Computed values

With HISS, we obtain for Ta$_{4}$ReTe$_{10}$ (tantalum rhenium telluride) in No. 8 (biaxially strained by +2% in the (001) plane) a DOS within ~0.4 eV of E$_{F}$ of 0.319 states/eV per atom.
Calculations on the Mo-Cu compound Mo$_{4}$Cu$_{3}$ in No. 69 (under uniaxial strain of +3.6% in the [001] direction) with HISS yield a theoretical band gap of 0.00 eV.
As measured, Ag2CO3 (P21/m) has a = 4.852, b = 9.549, c = 3.254 Å (295 K, synchrotron X-ray powder diffraction, on the paper's own axes) and a density of 6077 kg/m³ (298 K). With DFT-HSE06, we obtain for monoclinic Ag$_{2}$CO$_{3}$ a cell parameter a of 3.407 Å, a cell parameter along the b axis of 9.687 Å, a cell parameter along the c axis of 4.970 Å, a density of 5.627 g/cm3, an avg. NN distance r$_{NN}$ of 1.590 Å and a cell angle beta (conventional cell) of 97.19 deg.
With PET-OMat-S (machine-learned potential), we obtain for Ga$_{2}$AlN$_{3}$ (gallium aluminum nitride) in No. 21 a Hill-averaged shear modulus G$_{H}$ of 112.1 GPa, a modulus of elasticity (Hill average) of 277.3 GPa, a ν$_{H}$ of 0.236, an empirically predicted hardness H$_{V}$ of 16.93 GPa, a polycrystalline longitudinal sound velocity of 8.002 km s⁻¹ and a polycrystalline transverse sound velocity of 4.702 km s⁻¹.
With MACE-MPA-0 (machine-learned potential), we obtain for the Sc-Nb compound ScNb$_{4}$ in No. 12 a K$_{0}$ of 123 GPa.
Calculations on In$_{2}$Te (indium telluride) in No. 42 (sheared by +3.6% between the [100] and [010] axes) with DFT (LDA) yield a DOS within ~0.2 eV of E$_{F}$ of 0.366 states/eV per atom, a mean magnitude of the group velocity on the Fermi surface of 7.756 10⁵ m/s, a strain energy per atom of 3.463 meV/atom and a shear stress of 1.045 GPa.
With DFT-r2SCAN, we obtain for Ta$_{2}$MoGe$_{2}$Si$_{4}$ in No. 5 (3 GPa) a longest center-to-vertex distance in the Mo coordination polyhedron of 2.841 Å and a relative volume change of -1.535 %.
Calculations on AlNbO$_{4}$ (aluminum niobium oxide) in No. 18 (biaxially strained by -1% in the (100) plane) with evGW0@r²SCAN yield a theoretical minimum vertical band gap of 4.472 eV.
With DFT-PBEsol, we obtain for the Y-Cu-In compound Y$_{3}$Cu$_{2}$In$_{3}$ in No. 189 a volume of 22.1 Å3/atom.
Calculations on In$_{3}$Al$_{2}$N$_{3}$P$_{2}$ in No. 8 with DFT-PBEsol yield a theoretical band gap of 0.00 eV.
With mTASK, we obtain for ZrTiWTe$_{6}$ (zirconium titanium tungsten telluride) in No. 163 a DOS within ~0.4 eV of E$_{F}$ of 0.529 states/eV per atom.
Calculations on BSiSbN$_{4}$ in No. 146 with PET-OMat-S (machine-learned potential) yield a formation enthalpy of -0.36 eV per atom.
Calculations on the Mn-Cd-Al compound MnCdAl$_{2}$ in No. 139 with DFT-r2SCAN (remark: not the ground state; doubtful) yield a μ$_{orb}$ of the most magnetic element of 0.008 Bohr magnetons.
With mBEEF, we obtain for C$_{10}$H$_{6}$Al$_{2}$F$_{4}$N$_{4}$ in No. 12 a theoretical band gap of 4.07 eV.
Calculations on MgCrMoO$_{6}$ (magnesium chromium molybdenum oxide) in No. 8 with DFT-PBEsol yield a Mg-site bond length averaged over the 6 nearest neighbours of 2.216 Å.
With PET-OMat-S (machine-learned potential), we obtain for CaCoNiSi$_{2}$ (calcium cobalt nickel silicide) in No. 119 a Hill-averaged shear modulus G$_{H}$ of 58.86 GPa, a modulus of elasticity (Hill average) of 148.6 GPa, a C$_{11}$ of 174.1 GPa, a C$_{12}$ of 45.16 GPa, a C$_{13}$ of 82.58 GPa and a C$_{33}$ of 177.4 GPa.